DFT results

orthorhombic K3NbO2Se2 in Fmm2 by GGA-PBEsol → formation energy per atom -1.69 eV atom⁻¹
tetragonal Mn3AgN in P-4m2 by HSE06 → density of states within about 0.4 eV of the Fermi energy 0.289 states/eV per atom, largest atomic spin magnetic moment 3.813 Bohr magnetons [experiment: Mn3AgN (Pm-3m): ordered moment 3.1 μB (powder, for Mn, 4.2 K, neutron diffraction)]
orthorhombic Y2Co2Zn in Immm, (100) facet, t_film = 6.1 Å by HISS → computed band-gap energy 0.00 eV
monoclinic SrTaF7 in P21/m, (010) facet, t_film = 14.4 Å by PET-MAD-S 1.6+D3(BJ) (machine-learned potential) → surface formation energy 0.43 J m-2
triclinic C3NH5Br in P-1, freestanding sheet, thickness of 2 layers by rVV10 (remark: doubtful) → CBM effective mass 2.75 m_e
NbWO4 in I41md, neutral W vacancy, 36-atom cell by HSE06 → density of states within about 0.4 eV of the Fermi energy 0.191 states/eV per atom
tetragonal MnFeCo2Ni4 in P4mm, Au-for-Ni substitution (Au_Ni) (next to 4 Co, 4 Fe and 4 Ni), sublattice concentration 1/16 by OFR2 → density of states within about 0.4 eV of the Fermi energy 0.909 states/eV per atom, degree of spin polarisation around EF -29.94 %, total spin magnetic moment of the cell 46.83 Bohr magnetons, largest atomic spin magnetic moment 3.363 Bohr magnetons
trigonal CaY2Te3 in P-3m1 by r²SCAN → volume per atom 30.2 A^3/atom
ScMnRh2 in P4/mmm, Ti substituting for Sc, 1 in 8 by r²SCAN → length of lattice vector a 4.373 Å, unit-cell parameter c 3.151 Å, mean dopant-site bond length (CN = 8) 2.635 Å, atomic volume change ΔΩ/Ω0 -0.667 %
monoclinic MgTaVO6 in Cm by GGA-PBEsol (remark: doubtful: the cell and its end members may not have kept one structure) → energy of mixing ΔE_mix (reference states: MgV2O6 and MgTa2O6, both in space group C2/m) 14.09 meV atom⁻¹
rhombohedral YBr3 in R-3, freestanding sheet, thickness of 2 layers by HSE06+D3(BJ) → ionization potential (IP) 8.33 eV
tetragonal Mo2GeSi3 in P4mm, Ga-for-Ge substitution (Ga_Ge), sublattice concentration 1/4 by r²SCAN → density of states within about 0.4 eV of the Fermi energy 0.210 states/eV per atom